At the the Bethe-Salpeter equation (on r²SCAN's bands) level, Sr3Zr2O7 [Cmc21] (gap: G0W0) shows a binding energy of the lowest singlet exciton by the Bethe-Salpeter equation of 0.649 eV, a height of the first bright exciton above the lowest singlet of 99 meV, a separation of the lowest singlet from the first that isn't dark of 14 meV and a height of the lowest singlet exciton above the lowest triplet of 24.3 meV. According to r²SCAN+rVV10, IrTeI [C2/m] has a calculated band gap of 0.84 eV. According to r²SCAN+rVV10, Tl4Ba3S5 [P-3m1] has a mean electron mass of 0.81 electron masses. At the r2SCAN meta-GGA level, LaAuAl3 [I4mm] shows a net moment of 0.00 μB per atom. At the r2SCAN meta-GGA level, LiNbRhIn [F$\bar{4}$3m] shows an energy of formation of -0.45 eV per atom. According to derived from perturbation theory for the dielectric response (r²SCAN), AsPS$_{3}$ [C2] has a birefringence within the layers of 0.285. As measured, KBr (Fm-3m) has a density of 2.75 g/cm³ (rocksalt). At the vdW-DF-cx level, rock salt potassium bromide shows a density of 2.75 g/cm³ and an energy above competing phases of -278 meV/atom. When HoMnO3 (P63cm) is measured, the volume is 12.43 Å³/atom (diffraction). At the r²SCAN, at 300 K with vibrations level, orthorhombic holmium manganite shows a volume at 300 K with vibrations by r2SCAN of 11.26 Å³ per atom.